Relaxed structures from a DFT study of Si on Pb's site in PbS (Fm-3m)

They can include metastable forms and reference structures, such as a clean host or a free molecule. Learned potentials proposed many of the starting structures, and made any amorphous part.

A periodic cell (Pb26S27Si), relaxed in r2SCAN+rVV10 with forces of up to 0.11 eV/Å left:
54
Lattice="8.9129 0 -8.9129 0 8.9129 -8.9129 8.9129 8.9129 0" pbc="T T T"
Pb 11.96 11.951 -17.765
Si 9.173 9.117 -17.571
S 8.948 8.99 -15.234
S 11.858 11.9 -14.888
S 14.82 14.847 -14.92
Pb 6.028 8.935 -14.849
Pb 11.987 8.947 -14.764
Pb 14.918 11.909 -14.807
Pb 8.986 11.953 -14.789
Pb 11.952 14.892 -14.797
S 8.861 5.92 -11.979
S 5.86 8.908 -11.971
Pb 8.968 8.906 -11.872
S 11.821 8.911 -11.918
S 8.865 11.864 -11.944
S 14.809 11.864 -11.934
S 11.825 14.847 -11.924
Pb 6.005 5.964 -11.832
Pb 11.933 5.964 -11.829
Pb 2.983 8.937 -11.808
Pb 5.995 11.888 -11.841
Pb 11.939 11.91 -11.828
Pb 8.968 14.905 -11.787
S 8.733 8.707 -9.094
S 5.852 5.917 -8.97
S 11.797 5.958 -8.956
S 5.887 11.864 -8.966
S 8.862 14.662 -8.968
S 8.909 2.511 -8.92
Pb 6 2.933 -8.862
Pb 8.954 5.914 -8.886
Pb 2.975 5.973 -8.85
Pb 5.96 8.91 -8.867
Pb 11.935 8.942 -8.853
S 14.681 8.916 -8.941
S 2.592 8.989 -8.884
Pb 8.962 11.899 -8.876
S 11.853 11.922 -8.944
Pb 6.047 14.905 -8.868
S 5.914 2.962 -5.998
S 2.933 5.942 -5.988
S 8.875 5.963 -6.035
S 5.915 8.911 -6.013
S 11.869 8.928 -5.957
S 8.886 11.921 -5.977
Pb 3.04 2.998 -5.882
Pb 0.071 5.968 -5.945
Pb 6.005 5.967 -5.9
Pb 8.979 8.94 -5.896
S 8.888 8.917 -3.153
S 2.922 2.96 -3.006
S 5.888 5.932 -3.029
Pb 0.062 2.929 -2.925
Pb 6.069 8.921 -2.857

A periodic cell (Pb26S27Si, charge +2), relaxed in r2SCAN+rVV10 with forces of up to 0.23 eV/Å left:
54
Lattice="8.9129 0 -8.9129 0 8.9129 -8.9129 8.9129 8.9129 0" pbc="T T T"
Si 9.632 9.628 -17.104
S 8.952 8.961 -15.302
S 11.842 11.857 -14.895
S 14.839 14.84 -14.895
Pb 14.852 11.907 -14.817
Pb 11.927 14.846 -14.814
Pb 5.96 5.937 -11.869
S 8.886 5.942 -11.933
Pb 11.914 5.952 -11.861
S 5.896 8.911 -11.927
Pb 8.894 8.876 -11.859
Pb 5.955 11.905 -11.872
S 8.877 11.897 -11.873
Pb 11.924 11.906 -11.887
S 14.822 11.862 -11.915
S 11.842 14.841 -11.898
S 11.851 8.903 -11.85
Pb 14.979 8.922 -11.763
Pb 8.936 14.925 -11.787
S 8.729 8.689 -9.094
S 8.924 2.482 -8.9
Pb 12.077 3.179 -8.918
S 5.89 5.941 -8.939
Pb 8.891 5.932 -8.935
S 11.835 5.983 -8.927
Pb 5.966 8.876 -8.933
Pb 11.961 8.917 -8.887
S 14.721 8.93 -8.909
S 2.521 8.958 -8.874
S 5.953 11.895 -8.948
Pb 8.926 11.938 -8.901
S 11.899 11.939 -8.927
Pb 14.763 11.862 -8.882
S 8.898 14.687 -8.927
Pb 11.855 14.779 -8.875
Pb 6.04 14.923 -8.89
S 5.935 2.96 -5.978
S 2.959 5.921 -5.952
S 8.899 5.984 -5.988
S 5.976 8.903 -5.973
Pb 8.951 14.779 -5.975
Pb 3.045 3.01 -5.871
Pb 5.966 5.952 -5.912
Pb 8.939 8.917 -5.864
S 11.915 8.904 -5.91
Pb 14.788 8.924 -5.948
S 8.897 11.94 -5.926
Pb 8.909 3.18 -5.749
Pb 3.191 8.889 -5.722
S 8.915 8.932 -3.102
Pb 8.945 11.861 -3.065
S 2.933 2.961 -2.978
S 5.913 5.946 -2.997
Pb 11.879 8.925 -3.039

A periodic cell (Pb26S27Si, charge +1, atomic moments summing to 0.5 μB), relaxed in r2SCAN+rVV10:
54
Lattice="8.9129 0 -8.9129 0 8.9129 -8.9129 8.9129 8.9129 0" pbc="T T T"
Pb 11.995 11.998 -17.774
Si 9.345 9.319 -17.39
S 8.957 8.982 -15.283
S 11.87 11.906 -14.866
S 14.832 14.851 -14.907
Pb 5.956 8.932 -14.844
Pb 14.898 11.915 -14.805
Pb 11.952 14.879 -14.788
Pb 12.022 8.935 -14.716
Pb 8.965 12 -14.744
S 8.872 5.934 -11.952
Pb 2.982 8.931 -11.871
S 5.875 8.913 -11.948
S 11.827 8.916 -11.881
Pb 5.978 11.9 -11.852
S 8.877 11.875 -11.902
S 14.818 11.861 -11.918
S 11.83 14.85 -11.904
Pb 5.992 5.954 -11.837
Pb 11.932 5.965 -11.834
Pb 8.938 8.898 -11.847
Pb 14.979 8.925 -11.763
Pb 11.936 11.914 -11.843
Pb 8.961 14.912 -11.782
S 8.748 8.722 -9.075
S 5.87 5.932 -8.952
S 8.922 2.477 -8.902
Pb 5.925 2.947 -8.865
Pb 2.973 5.928 -8.85
Pb 8.937 5.948 -8.889
S 11.809 5.967 -8.933
Pb 5.978 8.9 -8.89
Pb 11.969 8.938 -8.861
S 14.73 8.924 -8.924
S 2.537 8.979 -8.867
S 5.922 11.873 -8.947
Pb 8.952 11.95 -8.878
S 11.88 11.929 -8.922
S 8.876 14.713 -8.948
Pb 6.046 14.912 -8.865
S 5.932 2.965 -5.983
S 2.946 5.946 -5.965
S 8.891 5.97 -6.016
S 5.943 8.916 -5.996
Pb 3.046 3.014 -5.872
Pb 0.064 5.926 -5.943
Pb 5.994 5.964 -5.895
Pb 8.967 8.936 -5.859
S 11.897 8.935 -5.928
S 8.904 11.931 -5.944
S 8.899 8.926 -3.095
Pb 0.049 2.945 -2.993
S 2.928 2.965 -2.98
S 5.899 5.944 -3.011

A periodic cell (Pb26S27Si, charge +2), relaxed in r2SCAN+rVV10:
54
Lattice="8.9129 0 -8.9129 0 8.9129 -8.9129 8.9129 8.9129 0" pbc="T T T"
Pb 11.918 11.919 -17.782
Si 9.476 8.932 -17.262
S 9.052 8.922 -15.136
S 11.869 11.893 -14.868
S 14.843 14.867 -14.935
Pb 8.958 11.92 -14.822
Pb 14.873 11.904 -14.824
Pb 11.953 14.859 -14.788
Pb 12.078 8.929 -14.662
S 8.856 5.953 -11.975
S 8.858 11.863 -11.962
Pb 5.955 5.956 -11.872
S 5.878 8.918 -11.946
Pb 8.916 8.93 -11.93
Pb 11.917 11.905 -11.866
S 14.801 11.866 -11.935
S 11.802 14.868 -11.893
S 11.823 8.922 -11.835
Pb 14.962 8.932 -11.78
S 8.697 8.93 -9.13
S 8.812 1.927 -9.014
S 5.85 5.952 -8.966
S 5.862 11.865 -8.964
S 8.802 15.941 -9.023
Pb 3.012 5.932 -8.864
S 11.792 5.957 -8.922
Pb 8.92 6.096 -8.907
Pb 14.817 6.084 -8.878
Pb 5.896 8.929 -8.912
Pb 11.872 8.928 -8.869
S 14.576 8.92 -8.905
Pb 8.902 11.772 -8.924
Pb 14.8 11.792 -8.883
S 11.803 11.88 -8.919
S 2.688 8.922 -8.772
S 5.936 2.972 -6.015
S 2.953 5.95 -5.958
S 8.9 5.959 -6.035
S 5.992 8.922 -5.996
Pb 8.958 8.928 -5.956
S 8.903 11.88 -6.025
Pb 5.926 0.016 -5.93
Pb 3.035 2.999 -5.879
Pb 0.05 5.932 -5.902
Pb 5.967 5.956 -5.901
S 11.946 8.923 -5.879
S 8.918 8.92 -3.249
Pb 2.988 0.017 -2.988
S 2.895 2.972 -2.975
Pb 5.95 2.992 -2.963
S 5.885 5.963 -3.025
Pb 8.951 6.084 -3.008
Pb 8.945 11.794 -3.028
Pb 3.014 5.955 -2.946

A periodic cell (Pb63S64Si), relaxed in r2SCAN+rVV10:
128
Lattice="-11.8838 0 11.8838 0 11.8838 11.8838 -11.8838 11.8838 0" pbc="T T T"
Pb -2.925 2.909 0.049
Pb -8.931 8.92 0.051
S -11.795 11.941 2.64
Pb -11.829 8.919 2.95
Pb -5.894 2.969 3.014
S -2.931 2.96 3.001
Pb -8.868 5.941 3.014
S -5.904 5.936 3.004
Pb -2.934 5.938 3.003
S -8.878 8.908 3.002
Pb -14.801 11.886 2.95
Pb -8.868 2.97 5.988
S -5.903 2.963 5.979
Pb -11.842 5.946 5.99
S -8.877 5.936 5.978
Pb -5.898 5.939 5.984
S -2.935 5.937 5.976
Pb -14.802 8.918 5.978
S -11.847 8.899 5.973
Pb -8.878 8.904 5.984
S -5.906 8.906 5.976
Pb -2.924 8.912 5.986
Pb -17.771 11.878 5.994
S -14.836 11.878 5.965
Pb -11.834 11.883 5.996
S -8.898 11.881 5.979
Pb -5.873 11.878 6.008
Pb -14.816 14.843 5.983
S -11.843 14.835 5.989
Pb -11.842 17.846 6.008
S -11.852 11.877 8.811
S -11.847 5.93 8.937
Pb -8.878 5.938 8.947
S -5.905 5.937 8.946
S -14.824 8.9 8.941
Pb -11.847 8.886 8.927
S -8.879 8.905 8.945
S -2.934 8.908 8.948
S -17.8 11.878 8.929
Pb -14.832 11.871 8.933
S -5.902 11.877 8.928
Pb -17.782 14.844 8.949
S -14.818 14.846 8.947
S -11.848 17.828 8.927
Pb -11.832 2.908 8.956
S -8.88 2.961 8.95
Pb -14.805 5.933 8.96
Pb -17.787 8.918 8.963
Pb -5.895 8.912 8.957
Pb -20.815 11.886 8.964
Pb -8.856 11.876 8.96
Pb -2.881 11.876 9
S -8.876 14.848 8.955
Pb -5.894 14.847 8.957
Pb -11.844 14.863 8.959
Pb -14.81 17.824 8.956
Pb -8.875 17.827 8.955
Pb -11.839 20.841 9.001
Pb -17.774 5.947 11.923
S -14.829 5.931 11.918
Pb -11.833 5.949 11.931
S -8.898 5.939 11.921
S -11.851 8.781 11.915
S -17.792 8.897 11.918
Pb -14.838 8.886 11.918
Pb -8.859 8.914 11.922
S -5.897 8.891 11.917
Pb -17.77 11.884 11.932
S -14.955 11.877 11.913
Pb -11.837 11.884 11.928
S -8.983 11.875 11.912
Pb -5.873 11.878 11.929
S -3.065 11.889 11.922
S -17.776 14.834 11.922
S -11.844 14.751 11.921
Pb -8.877 14.849 11.925
S -5.888 14.845 11.921
Pb -20.711 14.895 11.942
Pb -14.806 14.864 11.921
Pb -17.757 17.846 11.923
S -14.839 17.829 11.917
Pb -11.842 17.847 11.923
S -8.886 17.836 11.92
S -11.841 20.664 11.924
Pb -14.763 20.841 11.926
S -11.787 2.617 11.979
S -21.125 11.941 11.971
Si -23.468 12.141 12.18
S -11.853 11.874 14.782
S -11.844 5.938 14.868
Pb -17.781 8.904 14.887
S -14.82 8.905 14.886
Pb -11.843 8.913 14.906
S -8.876 8.913 14.889
Pb -20.713 11.895 14.935
S -17.787 11.881 14.868
Pb -14.806 11.876 14.909
Pb -8.866 11.879 14.899
S -5.893 11.88 14.882
S -14.81 14.848 14.889
Pb -11.84 14.849 14.887
S -8.878 14.845 14.887
Pb -23.706 14.896 14.938
S -20.75 14.857 14.899
Pb -17.771 14.864 14.907
Pb -20.742 17.831 14.907
S -17.786 17.822 14.888
Pb -14.809 17.827 14.89
S -11.845 17.835 14.88
Pb -17.774 20.796 14.892
S -14.814 20.794 14.88
S -11.848 8.891 17.868
S -14.838 11.877 17.863
Pb -11.837 11.878 17.893
S -8.883 11.88 17.873
S -17.786 14.849 17.864
Pb -14.809 14.847 17.872
S -11.844 14.846 17.878
Pb -20.742 14.865 17.878
S -20.761 17.822 17.863
Pb -17.78 17.827 17.87
S -14.819 17.819 17.859
Pb -20.757 20.795 17.875
S -17.789 20.792 17.86
S -11.844 11.889 20.7
S -14.812 14.838 20.837
S -17.79 17.819 20.83
S -20.768 20.794 20.834

A periodic cell (Pb63S64Si, charge +2), relaxed in r2SCAN+rVV10:
128
Lattice="-11.8838 0 11.8838 0 11.8838 11.8838 -11.8838 11.8838 0" pbc="T T T"
Pb -8.875 8.88 0.036
S -11.69 11.888 2.751
Pb -5.918 2.98 3.008
S -2.958 2.964 2.973
Pb -8.881 5.94 3.004
S -5.925 5.945 2.983
Pb -2.966 5.941 2.987
Pb -11.848 8.88 3.008
S -8.898 8.912 2.986
Pb -5.904 8.899 3.01
Pb -8.713 11.886 3.172
S -11.87 8.924 5.869
S -11.871 14.854 5.87
Pb -8.877 2.979 5.966
S -5.93 2.978 5.955
Pb -2.974 2.974 5.95
Pb -11.876 5.933 5.975
S -8.903 5.944 5.959
Pb -5.913 5.947 5.972
S -2.957 5.946 5.952
Pb -14.856 8.917 5.95
Pb -8.877 8.899 5.98
S -5.93 8.917 5.957
Pb -2.969 8.912 5.969
Pb -17.794 11.888 5.977
S -14.852 11.888 5.952
Pb -11.855 11.887 6.049
S -8.909 11.888 6.028
Pb -5.875 11.888 6.011
Pb -11.875 17.843 5.975
S -11.885 11.889 8.8
S -8.913 2.965 8.925
Pb -14.846 5.926 8.922
Pb -8.899 5.942 8.919
S -5.936 5.945 8.929
S -11.874 5.962 8.918
Pb -2.962 5.966 8.923
Pb -17.819 8.92 8.914
S -14.846 8.911 8.923
Pb -11.874 8.884 8.881
S -8.913 8.912 8.934
Pb -5.916 8.912 8.916
S -2.963 8.933 8.924
S -17.822 11.888 8.921
Pb -14.867 11.888 8.904
Pb -8.89 11.887 8.948
S -5.924 11.889 8.913
Pb -17.819 14.856 8.913
S -14.846 14.865 8.923
Pb -11.874 14.893 8.884
S -8.913 14.864 8.933
S -11.874 17.814 8.918
S -11.907 1.93 11.859
Pb -17.792 5.933 11.894
S -14.851 5.962 11.896
Pb -11.879 6.029 11.889
S -8.935 5.967 11.904
S -11.891 8.799 11.877
S -17.898 8.923 11.9
Pb -14.887 8.883 11.895
Pb -8.872 8.912 11.901
S -5.887 8.915 11.901
Pb -3.003 9.031 11.909
Pb -17.719 11.887 11.914
S -14.965 11.888 11.89
Pb -11.869 11.89 11.897
S -9.076 11.889 11.912
Pb -5.963 11.888 11.899
S -3.212 11.889 11.91
Pb -3.003 14.748 11.908
Pb -20.762 14.895 11.919
S -17.898 14.854 11.899
Pb -14.885 14.893 11.895
Pb -8.876 14.863 11.901
S -5.887 14.862 11.901
S -11.891 14.98 11.877
Pb -11.879 17.741 11.888
Pb -17.791 17.843 11.894
S -14.851 17.815 11.896
S -8.936 17.811 11.903
S -11.905 21.846 11.859
S -21.015 11.888 12.075
Si -23.14 11.889 12.509
S -11.854 11.887 14.691
S -11.864 5.967 14.833
Pb -3.023 11.888 14.827
S -11.864 17.81 14.832
S -14.834 8.911 14.856
Pb -11.866 8.911 14.896
S -8.908 8.924 14.86
S -17.739 11.888 14.864
Pb -14.82 11.887 14.881
Pb -8.908 11.887 14.86
S -5.894 11.888 14.874
Pb -23.732 14.896 14.889
S -20.782 14.862 14.869
Pb -17.788 14.876 14.894
S -14.835 14.864 14.856
Pb -11.867 14.863 14.892
S -8.908 14.851 14.86
Pb -20.764 17.834 14.888
S -17.808 17.831 14.867
Pb -14.849 17.833 14.871
Pb -17.802 20.795 14.893
S -14.843 20.812 14.857
Pb -11.872 11.888 17.804
S -17.813 14.86 17.84
S -20.787 17.831 17.844
S -14.841 17.831 17.835
Pb -20.76 20.795 17.85
S -17.813 20.799 17.84
S -11.868 8.915 17.88
S -14.861 11.888 17.85
S -8.9 11.888 17.873
Pb -20.76 14.876 17.863
Pb -14.853 14.863 17.853
S -11.868 14.862 17.88
Pb -17.797 17.828 17.856
S -11.863 11.888 20.557
Pb -8.94 11.888 20.746
Pb -11.861 9.03 20.764
Pb -14.808 11.889 20.843
Pb -11.862 14.747 20.763
S -14.848 14.844 20.806
Pb -17.8 14.864 20.8
Pb -20.782 17.833 20.803
S -17.819 17.832 20.813
S -20.797 20.811 20.81

A periodic cell (Pb63S64Si, charge +1, atomic moments summing to 0.5 μB), relaxed in r2SCAN+rVV10:
128
Lattice="-11.8838 0 11.8838 0 11.8838 11.8838 -11.8838 11.8838 0" pbc="T T T"
S -11.81 11.931 2.552
Pb -5.91 2.977 3.011
S -2.944 2.963 2.994
Pb -8.873 5.938 3.01
S -5.915 5.939 2.993
Pb -2.951 5.945 2.999
S -8.892 8.907 2.99
Pb -5.905 8.9 2.999
Pb -8.871 2.977 5.972
S -5.913 2.966 5.969
S -8.889 5.939 5.968
Pb -5.902 5.949 5.981
S -2.947 5.937 5.965
Pb -11.86 5.952 5.984
Pb -14.821 8.915 5.965
S -11.856 8.902 5.972
Pb -8.884 8.9 5.977
S -5.917 8.907 5.965
Pb -2.943 8.906 5.979
Pb -17.779 11.874 5.987
S -14.843 11.881 5.968
Pb -11.851 11.881 6.024
S -8.904 11.881 5.965
Pb -5.877 11.873 6.005
S -11.855 14.842 5.974
Pb -14.835 14.851 5.978
Pb -11.862 17.859 6.008
S -11.856 11.883 8.781
S -8.888 2.963 8.938
Pb -14.821 5.936 8.945
S -11.855 5.944 8.927
Pb -8.884 5.945 8.932
S -5.918 5.937 8.935
Pb -17.801 8.915 8.945
S -14.834 8.906 8.932
Pb -11.857 8.884 8.911
S -8.889 8.909 8.937
Pb -5.904 8.906 8.94
S -2.945 8.909 8.937
S -17.798 11.881 8.923
Pb -14.853 11.878 8.913
Pb -8.865 11.878 8.946
S -5.913 11.878 8.921
S -8.892 14.846 8.946
Pb -17.788 14.851 8.931
S -14.828 14.85 8.938
Pb -11.857 14.871 8.944
Pb -14.829 17.831 8.937
S -11.859 17.827 8.921
Pb -2.898 11.878 8.984
Pb -11.853 20.838 8.985
S -14.84 5.945 11.911
S -8.903 5.938 11.912
Pb -17.782 5.953 11.907
Pb -11.85 6.001 11.916
S -11.852 8.758 11.914
S -17.794 8.9 11.91
Pb -14.855 8.884 11.909
Pb -8.863 8.914 11.913
S -5.908 8.895 11.909
Pb -17.742 11.882 11.915
S -14.985 11.883 11.91
Pb -11.843 11.889 11.924
S -9.001 11.876 11.904
Pb -5.875 11.87 11.907
S -3.05 11.89 11.917
S -11.854 14.739 11.912
S -17.792 14.841 11.912
Pb -8.89 14.849 11.911
S -5.894 14.84 11.913
Pb -2.989 14.795 11.923
Pb -20.671 14.948 11.92
Pb -14.822 14.871 11.909
S -14.845 17.827 11.907
S -8.901 17.842 11.91
Pb -17.759 17.859 11.904
Pb -11.86 17.858 11.905
S -11.848 20.685 11.917
Pb -8.946 20.745 11.921
Pb -14.781 20.838 11.913
S -11.802 2.534 11.965
S -21.214 11.931 11.957
Si -23.321 12.306 12.329
S -11.862 11.876 14.766
Pb -2.99 11.889 14.822
Pb -11.845 20.745 14.82
S -11.855 5.938 14.864
S -14.83 8.909 14.877
Pb -11.853 8.915 14.903
S -8.89 8.917 14.876
S -17.802 11.881 14.861
Pb -14.82 11.878 14.901
Pb -8.882 11.877 14.884
S -5.899 11.88 14.867
S -14.82 14.846 14.874
Pb -11.855 14.849 14.875
S -8.894 14.84 14.872
S -20.765 14.856 14.885
Pb -17.776 14.868 14.9
Pb -20.75 17.841 14.901
S -17.801 17.822 14.875
Pb -14.828 17.829 14.885
S -11.856 17.842 14.866
Pb -17.787 20.79 14.888
S -14.828 20.795 14.869
Pb -20.672 11.886 14.978
Pb -23.73 14.949 14.98
S -17.8 14.85 17.85
S -20.775 17.822 17.85
S -14.831 17.823 17.849
S -17.801 20.792 17.849
S -11.857 8.896 17.858
S -14.845 11.877 17.852
Pb -11.859 11.87 17.891
S -8.899 11.88 17.867
S -11.854 14.841 17.873
Pb -20.75 14.868 17.875
Pb -14.828 14.854 17.857
Pb -17.785 17.835 17.864
Pb -20.762 20.791 17.863
S -11.849 11.889 20.716
Pb -8.944 11.888 20.777
S -14.826 14.841 20.824
Pb -11.843 14.795 20.777
Pb -17.793 14.855 20.821
Pb -20.765 17.829 20.822
S -17.801 17.823 20.819
S -20.781 20.795 20.822

A periodic cell (Pb26S27Si, charge +2), relaxed in HSE06:
54
Lattice="8.9129 0 -8.9129 0 8.9129 -8.9129 8.9129 8.9129 0" pbc="T T T"
Pb 11.932 11.912 -17.777
Si 9.476 8.93 -17.262
S 9.058 8.921 -15.138
S 11.872 11.895 -14.865
S 14.839 14.87 -14.935
Pb 8.964 11.913 -14.808
Pb 14.876 11.906 -14.819
Pb 11.955 14.858 -14.785
Pb 12.072 8.93 -14.668
S 8.852 5.954 -11.976
S 8.854 11.859 -11.966
Pb 5.961 5.953 -11.866
S 5.877 8.916 -11.945
Pb 8.918 8.932 -11.926
Pb 5.958 11.91 -11.869
Pb 11.922 11.906 -11.863
S 14.798 11.859 -11.938
S 11.801 14.87 -11.898
S 11.824 8.921 -11.842
Pb 14.959 8.933 -11.784
S 8.696 8.934 -9.128
S 8.811 1.923 -9.014
S 5.848 5.953 -8.971
S 5.858 11.861 -8.968
S 8.801 15.941 -9.023
Pb 3.028 5.939 -8.858
S 11.787 5.953 -8.925
Pb 8.926 6.127 -8.901
Pb 14.806 6.096 -8.866
Pb 5.9 8.931 -8.911
Pb 11.877 8.929 -8.879
S 14.554 8.921 -8.906
Pb 8.91 11.742 -8.916
Pb 14.791 11.78 -8.872
S 11.797 11.883 -8.922
S 2.686 8.92 -8.767
S 5.931 2.97 -6.017
S 2.956 5.947 -5.955
S 8.898 5.955 -6.04
S 5.984 8.921 -5.997
S 8.901 11.883 -6.031
Pb 5.909 0.018 -5.923
Pb 3.039 3.002 -5.876
Pb 0.056 5.939 -5.886
Pb 5.969 5.954 -5.899
Pb 8.948 8.929 -5.949
S 11.944 8.923 -5.882
S 8.917 8.921 -3.27
Pb 2.994 0.019 -3.005
S 2.893 2.971 -2.98
S 5.881 5.968 -3.029
Pb 8.962 6.096 -3.019
Pb 8.957 11.782 -3.037
Pb 3.016 5.954 -2.944

A periodic cell (Pb26S27Si, charge +1, net moment 1 μB), relaxed in HSE06:
54
Lattice="8.9129 0 -8.9129 0 8.9129 -8.9129 8.9129 8.9129 0" pbc="T T T"
Pb 11.995 12.001 -17.769
Si 9.355 9.332 -17.38
S 8.966 8.992 -15.278
S 11.871 11.908 -14.866
S 14.829 14.852 -14.91
Pb 14.899 11.92 -14.799
Pb 11.955 14.877 -14.786
Pb 12.023 8.941 -14.716
Pb 8.971 12.002 -14.743
S 8.866 5.937 -11.957
S 5.869 8.912 -11.954
S 11.825 8.912 -11.886
S 8.871 11.88 -11.908
S 14.815 11.86 -11.921
S 11.825 14.851 -11.908
Pb 5.994 5.952 -11.834
Pb 11.938 5.965 -11.83
Pb 8.934 8.891 -11.82
Pb 14.98 8.932 -11.762
Pb 5.984 11.906 -11.845
Pb 11.942 11.92 -11.841
Pb 8.969 14.907 -11.779
S 8.751 8.718 -9.072
S 5.866 5.934 -8.958
S 5.916 11.879 -8.953
S 8.924 2.483 -8.898
Pb 5.917 2.945 -8.855
Pb 8.94 5.969 -8.887
S 11.805 5.965 -8.939
Pb 6.005 8.893 -8.893
Pb 11.97 8.93 -8.869
S 14.691 8.926 -8.921
S 2.543 8.989 -8.858
S 11.88 11.931 -8.925
Pb 8.95 11.951 -8.879
S 8.875 14.672 -8.949
Pb 6.048 14.907 -8.858
Pb 2.978 5.915 -8.845
S 5.928 2.963 -5.983
S 2.944 5.945 -5.966
S 8.886 5.967 -6.019
S 5.938 8.912 -5.998
Pb 5.944 0.025 -5.931
Pb 3.049 3.018 -5.867
Pb 0.07 5.913 -5.938
Pb 5.998 5.964 -5.89
Pb 8.959 8.928 -5.857
S 11.893 8.933 -5.931
S 8.899 11.932 -5.944
S 8.904 8.928 -3.134
Pb 2.985 0.025 -2.971
Pb 0.059 2.942 -3
S 2.928 2.963 -2.984
S 5.9 5.948 -3.01

A periodic cell (Pb26S27Si), relaxed in HSE06:
54
Lattice="8.9129 0 -8.9129 0 8.9129 -8.9129 8.9129 8.9129 0" pbc="T T T"
Pb 11.958 11.945 -17.757
Si 9.182 9.129 -17.559
S 8.948 8.999 -15.234
S 11.858 11.906 -14.886
S 14.816 14.847 -14.927
Pb 6.022 8.942 -14.85
Pb 11.979 8.954 -14.767
Pb 8.992 11.943 -14.789
Pb 14.924 11.912 -14.802
Pb 11.954 14.894 -14.794
S 8.858 5.923 -11.987
S 5.851 8.908 -11.979
Pb 8.964 8.9 -11.851
S 11.816 8.908 -11.918
S 8.864 11.869 -11.946
S 14.808 11.858 -11.936
S 11.817 14.846 -11.929
Pb 6.008 5.962 -11.828
Pb 11.938 5.97 -11.822
Pb 2.986 8.942 -11.816
Pb 14.978 8.928 -11.772
Pb 6.001 11.892 -11.836
Pb 11.947 11.911 -11.825
Pb 8.973 14.894 -11.788
S 8.73 8.696 -9.099
S 5.842 5.92 -8.973
S 11.793 5.961 -8.957
S 5.884 11.868 -8.967
S 8.86 14.63 -8.97
S 8.905 2.507 -8.924
Pb 5.993 2.929 -8.854
Pb 8.954 5.934 -8.882
Pb 5.984 8.903 -8.87
Pb 11.944 8.938 -8.858
S 14.661 8.92 -8.943
S 2.591 8.997 -8.882
Pb 8.965 11.905 -8.872
S 11.853 11.926 -8.947
Pb 6.048 14.896 -8.862
Pb 2.978 5.962 -8.845
S 5.912 2.96 -6.001
S 2.93 5.941 -5.988
S 8.874 5.962 -6.038
S 5.911 8.908 -6.014
S 11.873 8.927 -5.958
S 8.884 11.927 -5.979
Pb 3.044 3.001 -5.879
Pb 0.077 5.959 -5.944
Pb 6.013 5.97 -5.898
Pb 8.977 8.936 -5.89
S 8.891 8.922 -3.169
S 2.917 2.959 -3.007
S 5.89 5.94 -3.028
Pb 0.069 2.926 -2.933

A periodic cell (Pb26S27Si, charge +2), relaxed in DD-RSH-CAM:
54
Lattice="8.9129 0 -8.9129 0 8.9129 -8.9129 8.9129 8.9129 0" pbc="T T T"
Pb 11.926 11.912 -17.776
Si 9.476 8.93 -17.262
S 9.06 8.921 -15.139
S 11.872 11.895 -14.865
S 14.842 14.87 -14.937
Pb 8.964 11.912 -14.815
Pb 14.878 11.905 -14.821
Pb 11.956 14.861 -14.785
Pb 12.074 8.93 -14.666
S 8.851 5.954 -11.975
S 8.853 11.858 -11.966
Pb 5.96 5.953 -11.867
S 5.875 8.916 -11.947
Pb 8.918 8.931 -11.928
Pb 5.956 11.909 -11.87
Pb 11.921 11.905 -11.861
S 14.798 11.858 -11.938
S 11.799 14.87 -11.894
S 11.824 8.921 -11.839
Pb 14.962 8.933 -11.78
S 8.698 8.934 -9.127
S 8.81 1.92 -9.015
S 5.849 5.953 -8.972
S 5.859 11.859 -8.969
S 8.801 15.945 -9.023
Pb 3.021 5.94 -8.858
S 11.785 5.955 -8.923
Pb 8.924 6.122 -8.903
Pb 14.81 6.091 -8.869
Pb 5.899 8.931 -8.91
Pb 11.874 8.929 -8.876
S 14.558 8.921 -8.904
Pb 8.908 11.75 -8.918
Pb 14.795 11.783 -8.875
S 11.794 11.881 -8.921
S 2.685 8.921 -8.765
S 5.934 2.97 -6.019
S 2.955 5.948 -5.956
S 8.899 5.957 -6.042
S 5.987 8.921 -5.998
Pb 8.951 8.929 -5.952
S 8.902 11.881 -6.034
Pb 5.916 0.018 -5.926
Pb 3.039 2.999 -5.875
Pb 0.056 5.94 -5.893
Pb 5.97 5.955 -5.9
S 11.944 8.924 -5.882
S 8.92 8.921 -3.266
Pb 2.991 0.019 -2.998
S 2.891 2.971 -2.977
S 5.881 5.969 -3.029
Pb 8.959 6.091 -3.015
Pb 8.954 11.785 -3.032
Pb 3.014 5.955 -2.942

A periodic cell (Pb26S27Si, charge +1, net moment 1 μB), relaxed in DD-RSH-CAM:
54
Lattice="8.9129 0 -8.9129 0 8.9129 -8.9129 8.9129 8.9129 0" pbc="T T T"
Pb 11.993 12 -17.769
Si 9.35 9.323 -17.385
S 8.967 8.991 -15.28
S 11.87 11.907 -14.867
S 14.83 14.852 -14.911
Pb 14.9 11.919 -14.8
Pb 11.954 14.88 -14.786
Pb 12.024 8.941 -14.716
Pb 8.971 12.001 -14.745
S 8.866 5.938 -11.958
S 5.868 8.913 -11.955
S 11.825 8.912 -11.884
S 8.871 11.881 -11.907
S 14.815 11.859 -11.921
S 11.825 14.851 -11.907
Pb 5.993 5.952 -11.835
Pb 11.937 5.964 -11.829
Pb 8.934 8.894 -11.824
Pb 14.981 8.931 -11.761
Pb 5.983 11.906 -11.846
Pb 11.941 11.919 -11.839
Pb 8.968 14.907 -11.779
S 8.751 8.717 -9.072
S 5.865 5.935 -8.957
S 5.917 11.879 -8.953
S 8.924 2.476 -8.899
Pb 5.923 2.947 -8.858
Pb 8.939 5.959 -8.888
S 11.804 5.967 -8.937
Pb 6.001 8.896 -8.893
Pb 11.965 8.932 -8.868
S 14.696 8.927 -8.918
S 2.541 8.988 -8.857
Pb 8.952 11.945 -8.877
S 11.879 11.931 -8.924
S 8.876 14.678 -8.948
Pb 6.047 14.908 -8.86
Pb 2.977 5.92 -8.845
S 5.931 2.962 -5.984
S 2.945 5.946 -5.966
S 8.887 5.97 -6.02
S 5.94 8.913 -5.997
Pb 5.95 0.024 -5.931
Pb 3.049 3.017 -5.868
Pb 0.069 5.918 -5.939
Pb 5.999 5.964 -5.891
Pb 8.96 8.931 -5.862
S 11.891 8.934 -5.933
S 8.9 11.932 -5.946
S 8.906 8.929 -3.129
Pb 2.984 0.024 -2.965
Pb 0.057 2.945 -2.994
S 2.927 2.962 -2.981
S 5.9 5.948 -3.01
